CO2 (P42/mnm) (at 4 GPa) was studied in HSE06+D3 (remark: doubtful: two programs disagree under rVV10), where its calculated Eg (direct) equals 9.255 eV and its reciprocal of the direction-averaged inverse hole effective mass equals 2.179 m₀.
W2CrSe4Te2 (P3m1) (+1.5% biaxial strain in the (0001) plane) was studied in hybrid DFT (HSE06), where its calculated Eg (direct) equals 1.084 eV.
HgZnSSe (R3m) was studied in DFT-LDA (remark: doubtful: the gap is so narrow that the bands may be crossed or inverted), where its calculated Eg (direct) equals 0.111 eV.
Rb2CdGeTe4 (I-42m) was studied in hybrid DFT (HSE06), where its calculated Eg (direct) equals 1.732 eV.
Within r2SCAN0, Hf2CN4 (P-3m1) (under biaxial strain of +3% in the (0001) plane) is found to have a calculated Eg (direct) of 4.522 eV.
Within r2SCAN0, Ca6MoWO12 (R-3) is found to have a calculated Eg (direct) of 5.165 eV.
Sn2S3Se (P-1) (-3.6% (001) biaxial strain, out-of-plane dimension fixed) was studied in PBEsol0, where its calculated Eg (direct) equals 1.937 eV.
Within HSE12s, C8H6N2S6 (P21/c) (at 0.5 GPa) is found to have a calculated Eg (direct) of 1.337 eV.
Within MGGAC, AgCN (P6mm) is found to have a calculated Eg (direct) of 3.196 eV.
wurtzite-stannite MgCu2SiSe4 (under biaxial strain of +4.5% in the (010) plane) was studied in hybrid DFT (HSE06), where its calculated Eg (direct) equals 1.809 eV.
Within HSE06@PBE, KNaTa2O6 (Amm2) (at 5 GPa) is found to have a calculated Eg (direct) of 4.262 eV.
C20H8Cl4N2 (P21/c) was studied in HISS, where its calculated Eg (direct) equals 1.071 eV.
Within MGGAC, GaAl4N5 (I-4) (uniaxial strain ∥ [110]: +1%) is found to have a calculated Eg (direct) of 4.530 eV.
SrAg2GeS3Se (P21) was studied in DFT (r2SCAN), where its calculated Eg (direct) equals 0.729 eV.
Within DD-r2SCANH, MgGeN2 (R-3m) (uniaxial strain ∥ [1-100]: +0.5%) is found to have a calculated Eg (direct) of 4.894 eV. When MgGeN2 (Pna21) is measured, the band gap is 4.28 eV (film, optical transmittance).
Sr2Pb4O4BrCl3 (P1) (-3% (001) biaxial strain, out-of-plane dimension fixed) was studied in r2SCANh, where its calculated Eg (direct) equals 3.327 eV.
Bi2Sb2STe5 (R3m) (uniaxial strain ∥ [11-20]: +2%) was studied in HSE06+D3, where its calculated Eg (direct) equals 0.704 eV, its elastic strain energy equals 1.955 meV per atom and its uniaxial stress σ (positive in tension) equals 1.121 GPa.
Within AM05, ScInAl2N4 (Cmmm) is found to have a calculated Eg (direct) of 2.459 eV.
Sn3SeTe2 (C2/c) (cell parameters taken from Pb3SeTe2) was studied in hybrid DFT (HSE06), where its calculated Eg (direct) equals 0.322 eV.
Within GFN1-xTB (tight binding), 4H-GeC (uniaxial strain ∥ [0001]: -1.5%) is found to have a calculated Eg (direct) of 3.175 eV.
Within DSH, Ag2N2C2SO (Pm) is found to have a calculated Eg (direct) of 4.735 eV.
Cs6H4ClF (C2/m) was studied in GW (G0W0@r2SCAN), where its calculated Eg (direct) equals 5.185 eV.
Mg2Pb5S5Se2 (Cm) (-1% uniaxial strain along [010]) was studied in DFT (r2SCAN), where its calculated Eg (direct) equals 1.105 eV.
Within DFT-LDA, LaCuOS (P4/nmm) is found to have a calculated Eg (direct) of 1.545 eV. Measurements on it find a band gap of 3.14 eV (tetragonal, direct).